Computed values

DFT (PBE) gives a neutral Ag vacancy in delafossite AgAlO2 (R-3m) (28-atom cell) a theoretical maximum bandgap in the neighbourhood of the Fermi energy of 1.675 eV and a theoretical energy gap between occupied and unoccupied states of 0.000 eV. In the lab, undoped AgAlO2 (3-layer polytype, R-3m) shows a band gap of 3.2 eV (powder, diffuse reflectance). HSE06@PBE gives a neutral Sn self-interstitial in trigonal ordered Sn0.2Si0.8C (P3m1) (calculated in a cell of 30 atoms) a theoretical maximum bandgap in the neighbourhood of the Fermi energy of 1.320 eV and a theoretical energy gap between occupied and unoccupied states of 1.320 eV. DFT (r2SCAN) predicts that Fe substituting for Zn (site 2 of 2) in Mg2CdZn2O5 (R3m) (25% Fe) (remark: doubtful: the moment doesn't fit the electron count, so bands are partly filled on this k-mesh) has a theoretical maximum bandgap in the neighbourhood of the Fermi energy of 0.633 eV and a theoretical energy gap between occupied and unoccupied states of 0.000 eV. PBE0@PBE predicts that a neutral S vacancy (site 1 of 4) in W3S4Se2 (P3m1) (36-atom cell) has a theoretical maximum bandgap in the neighbourhood of the Fermi energy of 1.456 eV and a theoretical energy gap between occupied and unoccupied states of 1.456 eV. hybrid DFT (HSE06) predicts that Fe-site Al in cubic calcium magnesium iron hydride (CaMgFeH6) (F-43m) (1 out of 4) has a theoretical maximum bandgap in the neighbourhood of the Fermi energy of 3.306 eV and a theoretical energy gap between occupied and unoccupied states of 0.000 eV. PBE+D3(BJ) predicts that NiPS3 (C2/m) has a theoretical maximum bandgap in the neighbourhood of the Fermi energy of 0.452 eV and a theoretical energy gap between occupied and unoccupied states of 0.452 eV. Measurements on it find a band gap of 1.6 eV. DFT (PBE) gives a neutral Y monovacancy in rhombohedral yttrium indium nitride (YInN2) (R-3m) (calculated in a cell of 28 atoms) a theoretical maximum bandgap in the neighbourhood of the Fermi energy of 1.587 eV and a theoretical energy gap between occupied and unoccupied states of 0.000 eV. HSE06+D3(BJ) predicts that orthorhombic AlBN2 (Pmc21) has a theoretical maximum bandgap in the neighbourhood of the Fermi energy of 5.411 eV and a theoretical energy gap between occupied and unoccupied states of 5.411 eV.